SevenNet-0 (machine-learned potential) predicts that BiNbO4 (I4_1/a) has a volume of 13.8 Å³/atom. In the lab, BiNbO4 (P-1) shows a volume of 13.55 Å³/atom (diffraction).

r2SCAN predicts that SrPbP (P4/nmm) (at 3 GPa) has a volume of 28.3 Å³/atom.